DFT results

Compound	Space group	Case	experimental value	Method	Remark	Result
anatase hafnia	I41/amd	-1% uniaxial deformation along [001]	unstrained HfO2 (phase not stated): band gap = 5.6 eV	PBE0	-	calculated band gap 6.8 eV
nickel disilicide	Pnnm	-	NiSi2 (Fm-3m): volume = 13.17 Å³/atom (diffraction)	r2SCAN+rVV10	-	volume 13 Å³ per atom
Mg2Pb3	R-3m	-	-	GGA-PBEsol	-	volume 27 Å³ per atom
RbBiS2	R3m	-	RbBiS2 (R-3m): band gap = 1.36 eV (300 K, thermal gap)	DD-RSH-CAM	-	calculated band gap 2.2 eV
YGaH6	R-3m	-	-	SCAN+rVV10	-	density of states within about 0.2 eV of the Fermi level 0.072 states/eV per atom
In5Al2AsSb6	R3m	-	-	HSE	-	calculated smallest direct gap 0.190 eV
CaRu2Al3	P4/mmm	-	-	HSE	-	volume 16 Å³ per atom
CeCuOTe	P4/nmm	-	-	HSE	-	magnetic moment 0.2 μB per atom
Y2FeZnC	P4/mmm	+1.2% uniaxial deformation along [110]	-	HSE12s	-	volume 18 Å³ per atom
SrSn5	P6/mmm	-	-	optB86b-vdW	-	formation energy -0.3 eV per atom
CsRbAgCl7	I-4m2	-	-	GGA-PBEsol	-	electron effective mass 0.38 electron masses
Cs2GeS3	C2/m	-	-	LDA	-	hole mass (harmonic mean over directions) 1.402 m_e
Ca5S4Se	I4/mmm	-	-	PET-OMAD-S (machine-learned potential)	-	bulk modulus 59 GPa
α-copper indium diselenide	-	-	a = 5.785, c = 11.57 Å (chalcopyrite, 298 K), density = 5.77 g/cm³ (chalcopyrite)	r²SCAN	-	lattice constant a 5.803 Å; lattice constant c 11.67 Å; density 5.683 g/cm³; mean distance to the nearest neighbour 2.472 Å; mean distance from Cu to its 4 nearest neighbours 2.422 Å
In4AlPSb4	R3m	-	-	r²SCAN	-	density 5.202 g/cm³; mean distance to the nearest neighbour 2.703 Å; lattice constant a 4.490 Å; lattice constant c 55.08 Å; mean distance from the P site to its 4 nearest neighbours 2.657 Å
ZrWGe2Si2	P4mm	-	-	rev-vdW-DF2	doubtful: it includes the strain energy of another functional's geometry	formation energy -0.2 eV per atom
MnRhPtAl	F-43m	-	-	HSE	-	calculated band gap 0.0 eV
tin monoselenide	P63mc	-	SnSe (Fm-3m): volume = 27.27 Å³/atom (diffraction)	LDA	-	volume 27 Å³ per atom
AlGaNb2O8	Cm	-	-	PET-MAD-S 1.6 (machine-learned potential)	-	lowest optical phonon at the zone centre (negative if imaginary) 113.7 cm⁻¹
powellite (calcium molybdate)	-	(110) in-plane biaxial strain of -0.5%	unstrained CaMoO4 (powellite, I41/a): refractive index = 1.97 (at 589 nm, single listed index)	HSE06+BSE	-	binding energy of the lowest direct exciton 1.405 eV; energy of the lowest bright exciton 3.971 eV; refractive index at 589 nm with excitons 2.082
Ti4V2CN5	P3m1	-	-	PET-OMAD-S (machine-learned potential)	-	formation energy -1.5 eV per atom
HfSiCSn	R3m	using the GeSiCSn cell parameters	-	MS2	-	density of states within about 0.2 eV of the Fermi level 0.987 states/eV per atom; mean Fermi velocity 2.099 10⁵ m/s
Sr2MnO2F2	I4/mmm	-	-	MACE-MPA-0 (machine-learned potential)	not the ground state; doubtful: it relaxed to a cell whose proportions differ from the given one's by over 8%	shear modulus (Hill average) 38.14 GPa; Young's modulus (Hill average) 96.88 GPa; elastic constant C11 127.3 GPa; elastic constant C12 74.49 GPa; elastic constant C13 31.03 GPa; elastic constant C33 114.7 GPa
lithium tetrafluoroaurate	C2/m	-	-	GGA-PBEsol	-	mean electronic relative permittivity 2.655; long-wavelength refractive index (mean over directions) 1.629